Calculated properties

We ran DFT-r2SCAN on Sc6Zr2N (P-3m1) and found that its V/N is 22 Å³ per atom. When Y4CN (No. 74) is calculated with r2SCAN+rVV10, the V/N is 22 Å³ per atom. When Tl2BaSe2 (R-3m) is calculated with r2SCAN+rVV10, the V/N is 33 Å³ per atom. When Zr5CuSb3 (zirconium copper antimonide) (No. 193) is calculated with r2SCAN+rVV10, the V/N is 21 Å³ per atom. When Ag2ZnIn2S5 (silver zinc indium sulfide) (No. 20) is calculated with DFT-r2SCAN, the V/N is 24 Å³ per atom. When ScTi2N2 (P-3m1) is calculated with r2SCAN+rVV10, the V/N is 12 Å³ per atom. We ran DFT-r2SCAN on Mg2RhAs (magnesium rhodium arsenide) (No. 216) and found that its V/N is 16 Å³ per atom. Experimentally, KInTe2 (I4/mcm) has a volume of 33.78 Å³/atom (296 K, diffraction). When KInTe2 (potassium indium telluride) (No. 140) is calculated with DFT-r2SCAN, the V/N is 35 Å³ per atom. We ran DFT-r2SCAN on MgCr2 (Fd-3m) (no spin) and found that its V/N is 14 Å³ per atom. When La6AlSi2 (lanthanum aluminum silicide) (No. 71) is calculated with DFT-r2SCAN, the V/N is 31 Å³ per atom. We ran r2SCAN+rVV10 on Li2Sr2Nb3O10 (lithium strontium niobium oxide) (No. 139) and found that its V/N is 12 Å³ per atom. When La5Sb3 (P63/mcm) is calculated with revTPSS, the V/N is 32 Å³ per atom. We ran DFT-r2SCAN on CaZn2N2 (calcium zinc nitride) (No. 164) and found that its V/N is 12 Å³ per atom. In experiments on Rb2NiO2 (I4/mmm), the volume is 22.82 Å³/atom (diffraction). When Rb2NiO2 (rubidium nickel oxide) (No. 139) is calculated with r2SCAN+U, the V/N is 23 Å³ per atom. We ran r2SCAN+rVV10 on In2AlN3 (indium aluminum nitride) (No. 44) and found that its V/N is 14 Å³ per atom. In the lab, CsMnP (P4/nmm) shows a volume of 26.67 Å³/atom (diffraction). When CsMnP (P4/nmm) is calculated with r2SCAN+rVV10, the V/N is 26 Å³ per atom. We ran r2SCAN+rVV10 on RhAu (P4/mmm) (no spin) and found that its V/N is 15 Å³ per atom. When Na2InAlS4 (I-4) is calculated with r2SCAN+rVV10, the V/N is 24 Å³ per atom. We ran r2SCAN+rVV10 on ordered CdSe0.5S0.5 (No. 33) and found that its V/N is 27 Å³ per atom. When LaPd4P2 (lanthanum palladium phosphide) (No. 136) is calculated with DFT-r2SCAN, the V/N is 17 Å³ per atom. When BaSeO3 (P21/m) is calculated with DFT-HSE06, the V/N is 18 Å³ per atom. When Bi3AlTa12O36 (bismuth aluminum tantalum oxide) (No. 8) is calculated with HSEsol, the V/N is 13 Å³ per atom. We ran HSEsol on BiIn7As8S32 (I-4) and found that its V/N is 26 Å³ per atom. Experimentally, Ag2Zn(SCN)4 (C2/c) has a volume of 19.50 Å³/atom (178 K, diffraction). When Ag2Zn(SCN)4 (No. 15) is calculated with r2SCAN+rVV10, the V/N is 19 Å³ per atom. When La4Ni3Ru (Pmm2) is calculated with DFT-r2SCAN, the V/N is 23 Å³ per atom. When CaPb3Te4 (calcium lead telluride) (No. 65) is calculated with r2SCAN+rVV10, the V/N is 34 Å³ per atom. When AcPdSi3 (actinium palladium silicide) (No. 107) is calculated with DFT-r2SCAN, the V/N is 19 Å³ per atom. When ordered CuTe0.5Se1.5 (No. 4) is calculated with HSE06+D3, the V/N is 19 Å³ per atom. In experiments on WO3 (P4/nmm), the volume is 13.83 Å³/atom (diffraction). We ran DFT-r2SCAN on tungstia (WO3) (No. 14) and found that its V/N is 13 Å³ per atom. When Ca3EuO4 (calcium europium oxide) (No. 166) is calculated with r2SCAN+rVV10, the V/N is 14 Å³ per atom. We ran DFT-r2SCAN on Rh3SnB (rhodium tin boride) (No. 140) and found that its V/N is 14 Å³ per atom. We ran DFT-PBEsol on ZrNbN (zirconium niobium nitride) (No. 129) and found that its V/N is 14 Å³ per atom.